DFT results

With hybrid DFT (HSE06), we obtain for the (11-20) surface of Zn2STe (P3m1) (6.1 Å film) an EA of 3.12 eV.

Experimentally, bulk HfS2 (1T layered, P-3m1) has a band gap of 2.0 eV. With HSE06@PBE, we obtain for a freestanding sheet of 1T-HfS2 (3 layers thick) a calculated VBM–CBM gap of 2.13 eV.

Calculations on monoclinic HgCd2Te3 (Pm) with PBEsol+D3 yield a mean atomic volume of 33.5 Å^3/atom.

Calculations on Mg substituting for Na in NaAlSi (P4/nmm) (25% Mg) with r2SCAN+D4 yield a DOS within ~0.4 eV of E_F of 0.199 states/eV per atom.

With DFT (r2SCAN), we obtain for a Si substitutional on P (Si_P) in tetragonal ZnLiPS4 (I-4) (1/5 substitution) a ΔE_sub of 0.07 eV.

With rev-vdW-DF2, we obtain for the (0001) surface of hexagonal ordered Zr0.25Ti0.75 (P6_3/mmc) (9.4 Å slab) a DOS within ~0.2 eV of E_F of 1.591 states/eV per atom.

Calculations on a sheet of GeSb2Te4 (R3m) (2 layers) with rev-vdW-DF2 (remark: doubtful) yield a workfunction of 4.40 eV.

Calculations on the neutral Ge vacancy (V_Ge) (6-fold site) in rhombohedral ordered Ge2.5Si0.5N4 (R-3m) (calculated in a cell of 28 atoms) with DFT-PBEsol (remark: doubtful: the moment doesn't fit the electron count, so bands are partly filled on this k-mesh) yield a calculated largest eigenvalue gap in the neighborhood of the Fermi level of 1.506 eV and a calculated HOMO-LUMO gap of 0.000 eV.